With DFT (PBEsol), we obtain for ScInN2 (space group R3m) (-0.75% uniaxial strain along [0001]) a volume of 14.7 Å³ per atom.

As measured, HfGe2 (Cmcm) has a volume of 18.03 Å³/atom (diffraction). With r2SCAN+D3(BJ)-ATM, we obtain for HfGe2 (space group Cmcm) a volume of 17.6 Å³ per atom.

Calculations on CsCl-type CoSi (space group Pm-3m) (+0.5% uniaxial strain along [001]) with DFT-LDA yield a volume of 10.2 Å³ per atom.

Calculations on trigonal Ti2PtAl3 (space group P3m1) with DFT (r2SCAN) yield a volume of 16.2 Å³ per atom.